DFT results

Co6MoTi in P-6m2, (0001) in-plane biaxial strain of -1% by EAM (force field) -> strain energy 2.396 meV atom⁻¹, half-trace of the in-plane stress tensor (compression negative) -3.194 GPa
GaPtTiLi in F-43m by LDA -> E_form -0.9 eV per atom
NiTi8 in I4/mmm, P = 12 GPa by GFN1-xTB (tight binding) -> mean atomic volume 16 Å3/atom
Co5Pt2Fe3 in P4/mmm by PBEsol -> ρ 12.07 g/cm3, mean nearest-neighbour (NN) spacing 2.433 angstrom, a-axis lattice constant 2.785 angstrom, c-axis lattice parameter 15.12 angstrom, mean distance between the cobalt site and the 12 closest atoms 2.581 angstrom
C2H6N10S2 in P-1 by HSE06+D3 -> ρ 1.819 g/cm3, mean nearest-neighbour (NN) spacing 1.249 angstrom, a-axis lattice constant 5.446 angstrom, lattice parameter b 5.818 angstrom, c-axis lattice parameter 7.141 angstrom, mean first-shell distance ⟨R⟩ for the S site 1.699 angstrom
CuSiO3 (copper metasilicate) in Pmma, (001) in-plane biaxial strain of -0.8% by PBEsol+D3(BJ) (remark: not the ground state) -> calculated VBM–CBM gap 0.2 eV [experiment: unstrained CuSiO3 (dehydrated dioptase, R-3): band gap = 3.52 eV (powder, 300 K, UV-VIS reflectance)]
InGaZnO4 in R3m by PBEsol -> mean atomic volume 12 Å3/atom
ZrSi5C3Ge3 in P3m1 by PET-MAD-S 1.6 (machine-learned potential) -> lowest zone-center optical phonon frequency (negative if imaginary) 23.75 cm⁻¹
CdAs2S4 in R-3m by SCAN0 -> calculated VBM–CBM gap 2.2 eV
AlAgMg2Te4 in I-42m, -1.5% biaxial (100) strain at constant perpendicular cell length by DSH -> calculated VBM–CBM gap 3.1 eV
Sn2Pd5Ag5 in Pmm2, Pmm2 ordering, 17% unlike pairs by PBEsol -> mean atomic volume 16 Å3/atom
C6Br3I3 in C2/c by rev-vdW-DF2 -> E_form 0.2 eV per atom